EV93 gives Sr2Mn2OTe2F2 in #139 ([110] axis strained uniaxially by -1.5%) a magnetic moment of 0.0 μB per atom.
PBEsol+SOC predicts that CoPd3 in #123 has a magnetic moment of 0.7 μB per atom. Experimentally, CoPd3 (phase not stated) has a saturation moment per atom of 0.85 μB (extrapolated to 0 K and infinite field, magnetic induction).
PBEsol+U predicts that MnS in Cmc21 (on the lattice of MnSe) has a magnetic moment of 0.0 μB per atom.
rSCAN gives Co2FeSi in Fm-3m (+0.75% biaxial strain in the (001) plane) a magnetic moment of 1.5 μB per atom. As measured, unstrained Co2FeSi (Fm-3m) has a saturation moment per atom of 1.468 μB.